First-principles data

formula; symmetry; system; observed; theory; volume [Å³ per atom]
Pd7Si; Fm-3m; -; -; DFT (PBEsol); 14
MgFePd6; Cmcm; -; -; PET-OMat-S (machine-learned potential); 15
Mo3Nb2Ta; #10; biaxial ε∥ = -1%, (001) plane; -; PET-MAD-S 1.6 (machine-learned potential); 17
InGa3P2Sb2; Cmm2; -; -; PET-OMat-S (machine-learned potential); 27
Mn3Zn11; Immm; -2% biaxial strain in the (001) plane; -; DFT (PBEsol); 14
orthorhombic ZnGeN2; Pna21; +1% uniaxial strain along [001]; unstrained ZnGeN2 (Pna21): volume 11.40 Å³/atom (diffraction); PET-MAD-S 1.6 (machine-learned potential); 11
Mg2Sn2PbTe5; #107; uniaxial strain ∥ [110]: +3%; -; hybrid DFT (HSE06); 31
SrB2PbSe6; #148; -; -; MACE-MPA-0 (machine-learned potential); 29
stannite Ag2ZnSiSe4; I-42m; -0.5% biaxial strain in the (001) plane; -; DFT (PBEsol); 23
L12 TiAl3; Pm-3m; -; -; HSE03; 16
triclinic magnesium pyrovanadate; -; -; volume 12.13 Å³/atom (diffraction); SevenNet-0 (machine-learned potential); 13
NiPtIr2; #25; -; -; MACE-MPA-0 (machine-learned potential); 14
CuPt4Ni3; #123; uniaxial strain ∥ [001]: +1%; -; PET-OMat-S (machine-learned potential); 13
VO2 (vanadium(IV) oxide); #225; -; VO2 (P21/c): volume 9.84 Å³/atom (diffraction); LDA+U; 9
CeOF; P63/mmc; -; -; SevenNet-l3i5 (machine-learned potential); 14
WRuO5; #38; biaxial ε∥ = -0.75%, (100) plane; -; DFT (PBEsol); 13
MoTa2O8; #35; at a pressure of 5 GPa; -; DFT (r2SCAN); 14
Al4CuCaGe2; #166; -; -; DFT (PBEsol); 19
HfZr3Si2Ge2; Pm; -; -; rev-vdW-DF2; 18
Ga5InP2As4; #6; biaxial ε∥ = -1.2%, (001) plane; -; GFN1-xTB (tight binding); 23
Heusler InFeCo2; -; -; volume 11.67 Å³/atom (diffraction); revTPSS; 13
Au6PdMg; #139; -; -; DFT (r2SCAN); 17
Zn4Cd3SSe6; #8; uniaxial strain ∥ [010]: +0.75%; -; hybrid DFT (HSE06); 25
C12H8AgN5O3; #5; at a pressure of 6 GPa; C12H8AgN5O3 (C2) at ambient pressure: volume 11.46 Å³/atom (293 K, diffraction); CHGNet 0.3.0+D3(BJ) (machine-learned potential); 8